Computed values

GeSi2N4 (space group P21/m), (010) surface, 6.0 Å film by HSE06@PBE -> calculated smallest direct gap 2.958 eV
CsCNS (space group Pnma) by HSE06@PBE -> calculated band-gap energy 5.52 eV
LaRu4P12 (space group Im-3), Co substituting for Ru, 1 in 8 by SCAN (remark: doubtful: it includes the strain energy of another functional's geometry) -> substitution energy 0.05 eV
CrSi2 (space group I4/mmm), (110) surface plane, 8.6 Å film by r²SCAN (remark: doubtful) -> WF 4.25 eV; vs measured: CrSi2 (P6222): work function = 3.7 eV
La2Al2I (space group P63/mmc), neutral La vacancy (VLa), 30-atom cell, from the pure elements by PBE (remark: doubtful: it includes the strain energy of another functional's geometry) -> formation energy E_f 2.60 eV
WC-type MoC, (11-20) surface plane, 10.1 Å film by PBE -> calculated band-gap energy 0.00 eV; vs measured: bulk MoC (phase not stated): band gap = 0 eV (a metal, no gap)
NbC (space group P63/mmc), (10-10) surface plane, 9.6 Å film by LDA -> DOS within ~0.2 eV of E_F 0.586 states/eV per atom
TaSTe (space group I-4m2), (001) surface, 5.2 Å film by PBEsol -> WF 4.79 eV
Ga2NP (space group P3m1), (11-20) surface plane, 5.3 Å film by PBE+D3(BJ) (remark: doubtful: it includes the strain energy of another functional's geometry) -> γ_surf 0.96 J/m²
Hf2WTi2C5 (space group R3m), B-on-C substitution (BC) (site 1 of 5), 6.67% B by revPBE -> DOS within ~0.4 eV of E_F 0.253 states/eV per atom
TaW2, (10-10) film, about 8 Å thick ({211} on the underlying cubic axes), with Re for the outermost W by vdW-DF-cx -> WF 4.82 eV
Ni2GeNb (space group Pmmn), (100) surface plane, 4.0 Å film by PBE -> WF 4.53 eV
K4NaCl5 (space group Immm), (010) surface plane, 6.2 Å film by LDA (remark: doubtful: it includes the strain energy of another functional's geometry) -> γ_surf 0.21 J/m²
zinc-blende CdTe (space group F-43m), (110) surface, 11.7 Å film by revPBE -> ionization energy 5.19 eV; vs measured: ionisation energy = 5.8 eV ((110) face)
HfZrCN (space group R3m), Pb-on-Zr substitution (PbZr), 25% Pb by r²SCAN -> DOS within ~0.4 eV of E_F 0.244 states/eV per atom
HfSn3O8 (space group C2/m) by HSE06@PBE -> calculated maximum gap around the Fermi energy 3.708 eV, calculated energy gap between occupied and unoccupied states 3.708 eV